{"compound": "TiZrSr2O6", "space_group": "P4mm, No. 99", "method": "r²SCAN", "computed E_g (direct) [eV]": 3.021}
{"compound": "YLuF6", "space_group": "P2/m", "method": "GGA-PBE", "computed E_g (direct) [eV]": 7.199}
{"compound": "Cd3S2Se", "space_group": "P3m1", "method": "GGA-PBEsol", "computed E_g (direct) [eV]": 0.635}
{"compound": "ferroelectric NbLiO3", "system": "under 1.5 GPa", "method": "HSE06@PBE", "computed E_g (direct) [eV]": 5.526, "measured": "NbLiO3 (R3c) at ambient pressure: smallest direct gap = 4.12 eV (optical absorption)"}